Compound, Symmetry, Theory, Bulk modulus B0 [GPa], experiment
MgO₄SiV, No. 74, r²SCAN+U, 179, -
F₆FeKPd, No. 139, r²SCAN+U, 85, -
Mn₄ScTi, No. 160, r2SCAN, 57, -
Pd₅SeV, No. 123, r2SCAN, 147, -
AgZnInSe3, Cm, r²SCAN+rVV10, 58, -
Dy₂MgS₄, No. 12, r2SCAN, 74, -
F₂Mn, No. 205, r²SCAN+U+rVV10, 109, "F2Mn (rutile, P42/mnm): bulk modulus = 89.44 GPa (293 K, adiabatic, Hill average of single-crystal constants, pulse ultrasonic)"
Co₂Ge₂Mg, No. 139, r2SCAN, 127, -
CaMg2N2, P-3m1, r2SCAN, 111, -
Ni2FeCrO5, C2/m, r²SCAN+U, 188, -
AgAlCu₂Ir₂Zn₄, No. 166, r²SCAN+rVV10, 166, -
CCaO₃, No. 14, PBEsol, 102, "CCaO3 (R-3c): bulk modulus = 67 GPa (powder, synchrotron X-ray diffraction to 1.75 GPa)"
Fe3(OH)9·H2O, R3, r²SCAN+U+rVV10, 62, -
NiAl3O4(OH)4, P-1, r2SCAN, 131, -
CrO₃V, No. 1, r²SCAN+U, 228, -
NbO₈Ta₂, No. 2, r2SCAN, 192, -
CsF₃Mg, No. 221, r2SCAN, 73, -
NiRhSe₄, No. 29, r2SCAN, 91, -
V2OI2, I4/mmm, r²SCAN+rVV10, 34, -
Cd₃HgTe₄, No. 215, r²SCAN+rVV10, 43, -
Mo₃NZr, No. 123, r2SCAN, 256, -
NbO₅V, No. 62, r2SCAN, 40, -
B₄Be₄W₃, No. 139, r2SCAN, 260, -
InSe, No. 12, r²SCAN+rVV10, 26, "InSe (3-layer polytype, R3m): bulk modulus = 24 GPa (single crystal, single-crystal X-ray diffraction under pressure)"
NiP₂Th₂, No. 194, r2SCAN, 136, -
Bi₃MnRh, No. 65, r²SCAN+rVV10, 47, -
Si7C, P-43m, r2SCAN, 113, -
C₃Cr₆GaLiMg, No. 149, r2SCAN, 106, -
BaFe4As4, P4/mmm, PBEsol, 87, -
MgGeO2(OH)2, P21, r²SCAN+rVV10, 152, -
CrNb₆O₄, No. 107, r2SCAN, 200, -
BCoNi, No. 127, r2SCAN, 273, -